Simulation summary

[WC] niobium phosphide (space group No. 187), neutral P vacancy, phosphorus-rich, 36 atoms/cell (remark: doubtful: it includes the strain energy of another functional's geometry): formation energy = 4.2 eV
[DFT-PBE] SbNbSe4 (space group No. 10), ultrathin sheet, layer count 1: density of states within about 0.2 eV of the Fermi level = 0.210 states/eV per atom
[DFT-PBEsol] ZrTiN2 (space group No. 123), substitutional Mn impurity at the Ti site, 1 in every 8 substituted: lattice constant a = 3.125 Å, lattice constant c = 4.402 Å, mean distance from the doped site to its 6 nearest neighbours = 2.261 Å, change in volume per atom = 0.375 %
[DFT-PBEsol] (110) Ti2MnCo surface (space group No. 123), 6.2 Å slab (remark: doubtful): density of states within about 0.2 eV of the Fermi level = 1.327 states/eV per atom
[DFT-PBEsol] Al2Cu (space group No. 164), substitutional Ga impurity at the Al site, 1 in every 18 substituted: substitution energy = 0.1 eV
[DFT-PBE] ZrSiC2 (space group No. 156): lattice constant a = 3.323 Å, lattice constant c = 16.85 Å
[PET-MAD-S 1.6 (machine-learned potential)] (11-20) Ga5PAs4 surface (space group No. 160), 4.0 Å slab: surface energy = 0.6 J/m2
[MACE-MPA-0 (machine-learned potential)] HfSnZrTiS8 (space group No. 10) (remark: doubtful: it includes the strain energy of another functional's geometry): formation energy = -1.1 eV/atom
[MACE-MPA-0 (machine-learned potential)] CoAg3 (space group No. 221) (remark: not the ground state): transverse speed of sound in a polycrystal = 1.921 km/s, elastic Debye temperature = 252.3 K
[WC] B20 MnSi (space group P213), (001) surface, 4.5 Å film: work function = 4.4 eV
[PBE+D4] rock-salt lithium hydride: volume = 8 Å³/atom [measured: volume = 8.45 Å³/atom (diffraction)]
[MACE-MPA-0 (machine-learned potential)] LiCd3 (space group No. 221): shear modulus (Hill average) = 15.32 GPa, Young's modulus (Hill average) = 40.29 GPa, energy of mixing from Li and Cd in the Fm-3m structure = -178.1 meV/atom, Poisson's ratio (Hill average) = 0.315, longitudinal speed of sound in a polycrystal = 2.864 km/s, transverse speed of sound in a polycrystal = 1.488 km/s
[rev-vdW-DF2] Sn2Ge2Se3Te (space group No. 6): calculated band gap = 0.4 eV
[DFT-PBEsol] orthorhombic TiNiSi (space group Pnma), (010) surface, 3.6 Å film: density of states within about 0.2 eV of the Fermi level = 0.890 states/eV per atom
[PET-OMat-S (machine-learned potential)] LiFeN (space group P63mc): shear modulus (Hill average) = 33.80 GPa, Young's modulus (Hill average) = 88.10 GPa, elastic constant C11 = 199.4 GPa, elastic constant C12 = 98.26 GPa, elastic constant C13 = 35.25 GPa, elastic constant C33 = 66.98 GPa
[rev-vdW-DF2] Ge2SSe (space group Pmn21), Br substituting for Se, under +2.4% of biaxial strain in the (010) plane (on the ordered crystal's own axes), 12.5% Br: lattice constant a = 3.877 Å, lattice constant b = 10.68 Å, lattice constant c = 4.458 Å, mean distance from the doped site to its 3 nearest neighbours = 2.947 Å, change in volume per atom = 0.279 %
[DFT (LDA)] AgCu3O2 (space group R-3m), (0001) surface, 6.2 Å film: ionization potential = 6.0 eV
[PET-OMAD-S (machine-learned potential)] In2BAs3 (space group No. 44): volume = 22 Å³/atom
[DFT-r2SCAN] (010) Zr3TiN2 surface (space group No. 38), 7.7 Å slab: work function = 3.3 eV
[SevenNet-0 (machine-learned potential)] FeCoNi2B2 (space group No. 42): lowest optical phonon at the zone centre (negative if imaginary) = -240.4 cm⁻¹
[revPBE] CdInGaSe4 (space group No. 82): electron effective mass = 0.14 m_e
[DFT-PBE] MgZn2As2P4 (space group No. 111): volume = 22 Å³/atom
[DFT (LDA)] In2SeS (space group No. 160): hole mass (harmonic mean over directions) = 0.193 m_e
[HSE06@PBE] (100) GaAlN2 surface (space group No. 31), 4.8 Å slab: electron affinity = 3.6 eV
[PET-OMat-S (machine-learned potential)] InGaNAs (space group No. 156): shear modulus (Hill average) = 35.34 GPa, Young's modulus (Hill average) = 92.30 GPa, elastic constant C11 = 143.9 GPa, elastic constant C12 = 52.51 GPa, elastic constant C13 = 38.53 GPa, elastic constant C33 = 166.5 GPa
[DFT (LDA)] ScInZr2N4 (space group No. 160), neutral Zr vacancy (site 2 of 2), 32-atom supercell: density of states within about 0.4 eV of the Fermi level = 0.131 states/eV per atom
[WC] copper aluminate spinel (remark: doubtful): density of states within about 0.4 eV of the Fermi level = 0.450 states/eV per atom, spin polarisation near the Fermi level = -78.68 %
[PET-OMat-S (machine-learned potential)] AuYS2 (space group P3m1): volume = 25 Å³/atom
[PBE+D3(BJ)+SOC] Cd2AsI (space group No. 156), ultrathin sheet, 2 ML (remark: doubtful): electron affinity = 3.9 eV
[DFT-PBE] rock-salt ZnO (space group Fm-3m), (001) surface, 4.3 Å film: electron affinity = 4.3 eV [measured: ZnO (P63mc): electron affinity = 4.2 eV (approximate value)]
[DFT-r2SCAN] Pt5S2Se8 (space group C2/m): calculated band gap = 0.0 eV
[DFT-r2SCAN] In2AlNAs2 (space group No. 44) (remark: doubtful: it includes the strain energy of another functional's geometry): formation energy = -0.3 eV/atom